## Si3C2S2 [P-4m2], temperature: 300
Boltzmann equation in r2SCAN+D4 results
κl,avg (300 K, phonon BTE, r2SCAN): 111.21 W/m-K
κ_lat along the lowest-conductivity axis (T = 300 K, r2SCAN+rVV10): 6.47 W/m-K
κL,max/κL,min at 300 K (r2SCAN, BTE): 25.28
mean fractional phonon linewidth ⟨Γ/ω⟩ at T = 300 K from vdW-corrected r²SCAN: 0.3 %
ratio of coherence conductivity κc to total lattice thermal conductivity κL at 300 K (BTE with the r2SCAN functional): 0.09 %

## Ni3Pt3Rh4Ir2O18 [P3]
r2SCAN+U results
remark: the magnetic order is undecided
total magnetic moment per atom: 0.20 μB per atom

## Ti2MoC2 [C2/m]
anisotropic Eliashberg theory in r2SCAN results
Tc within anisotropic Migdal-Eliashberg theory at the r2SCAN level: 2.4 K

## trigonal BaSi2 [P-3m1]
DFT-r2SCAN results
bulk modulus B: 55 GPa
experiment: BaSi2 (Pnma): bulk modulus 27.94 GPa (powder, high-pressure X-ray diffraction)

## Ba8Au4AsP3 [Pm-3m], temperature: 600, bands: hse06, carriers: holes, doping: 19
strained cells' levels (r2SCAN, without spin-orbit coupling) results
deformation potential E_def of the valence band: 1.1 eV

## Bi2Te (bismuth telluride) [P-3m1]
DFT-r2SCAN results
current spin polarisation (positive for majority spin): 0.00 %
lowest intraband plasma frequency over all polarization directions: 10.01 eV
maximum directional plasma frequency ωp,max: 10.42 eV
ρλ figure of merit: 7.2 10⁻¹⁶ Ω m²
resistivity times electron mean free path along the axis where the product is smallest: 7.0 10⁻¹⁶ Ω m²
ρ0λ along the worst transport axis: 7.3 10⁻¹⁶ Ω m²

## HfW3 [Immm]
r2SCAN, from the Fermi surface results
average plasma frequency: 5.71 eV

## Fe-Co-Ni-Cu compound FeCoNiCu [Pmmm]
DFT-r2SCAN results
total magnetic moment per atom: 1.39 μB per atom

## Ga2GeS [I-42d], temperature: 900, bands: hse06, carriers: holes, doping: 19
phonons at Γ and the response to a field (r2SCAN) results
ε_static as supplied to AMSET: 15.3
effective polar phonon energy: 36 meV

## Ruddlesden–Popper Sr3Ti2O7 [I4/mmm]
DD-r2SCANH with spin-orbit coupling results
calculated band gap Eg: 4.08 eV
experiment: band gap 3.2 eV (layered perovskite)

## Ti2Sn8O5 (titanium tin oxide) [P2_1]
DFT-r2SCAN results
total magnetic moment per atom: 0.00 μB per atom

## Sc5Zr2N8 (scandium zirconium nitride) [Immm]
DFT-r2SCAN results
volume: 12.3 Å^3/atom

## Th3Ni4In13 [Pm-3n]
DFT-r2SCAN results
total magnetic moment per atom: 0.00 μB per atom

## Fe3Ni [P4/mmm], (101) surface
DFT-r2SCAN results
work function Φ: 4.37 eV

## MoO3 (molybdenum oxide) [Pmc2_1]
r2SCAN+rVV10 results
volume: 14.1 Å^3/atom
experiment: MoO3 (Pnma): volume 12.69 Å³/atom (diffraction)

## Y2TaIr2PtSb3 [I-4m2]
DFT-r2SCAN results
calculated density: 10.86 g/cm³
signed distance to the hull of all other phases (positive above): 13 meV/atom
E_coh per atom: 5.89 eV atom⁻¹

## YCo3O6 (yttrium cobalt oxide) [C2/m], temperature: 300
Boltzmann equation in PET-MAD, on a structure that the potential relaxed and DFT didn't results
mean lattice thermal conductivity κL at 300 K (BTE, machine learning potential): 27.17 W/m-K
κL along the highest-κL direction (BTE, MLIP, 300 K): 38.99 W/m-K
Boltzmann-transport lattice thermal conductivity κl along the poorest-conducting direction at 300 K from a machine-learned force field: 11.89 W/m-K
ratio of maximum to minimum directional lattice thermal conductivity at 300 K from the Boltzmann transport equation with a machine learning interatomic potential: 3.28
κL,avg (300 K, isotopically pure, BTE, MLIP): 27.20 W/m-K
average fractional linewidth Γ/ω at T = 300 K from the phonon BTE with an ML potential: 0.55 %

## Rb2Ba2Mg7Ga4F24 [P-3m1]
DFT-r2SCAN results
heat of formation: -3.34 eV atom⁻¹

## NaAlGe3 (sodium aluminum germanide) [Pnma]
HSE06+D3 results
volume: 20.4 Å^3/atom

## KYHf2N4 [R-3m], temperature: 300
Boltzmann equation in PET-MAD, on a structure that the potential relaxed and DFT didn't results
mean lattice thermal conductivity κL at 300 K (BTE, machine learning potential): 10.21 W/m-K
κL along the highest-κL direction (BTE, MLIP, 300 K): 13.74 W/m-K
Boltzmann-transport lattice thermal conductivity κl along the poorest-conducting direction at 300 K from a machine-learned force field: 3.15 W/m-K
ratio of maximum to minimum directional lattice thermal conductivity at 300 K from the Boltzmann transport equation with a machine learning interatomic potential: 4.36
κL,avg (300 K, isotopically pure, BTE, MLIP): 10.38 W/m-K
average fractional linewidth Γ/ω at T = 300 K from the phonon BTE with an ML potential: 1.46 %

## CoScTe [F-43m]
r2SCAN+rVV10 results
heat of formation: -0.78 eV atom⁻¹

## orthorhombic ZnSnN2 [Pna2_1]
r2SCAN+rVV10 results
volume: 13.4 Å^3/atom

## Ag2NiGa2Te5 [Cm]
DFT-HSE06 results
remark: the magnetic order is undecided
maximum magnetic moment on an individual atom: 1.23 μ_B
volume magnetization μ0M: 0.06 T
energy advantage of parallel spin alignment over the best alternative arrangement: 5 meV per magnetic atom

## Li5Ge4 (lithium germanide) [Amm2], wavelength: 633, thickness: 10
PBEsol, for the best-conducting or the mean polarisation results
ħω_p of the lowest plasmon (most conductive polarisation or polarisation average): 14.60 eV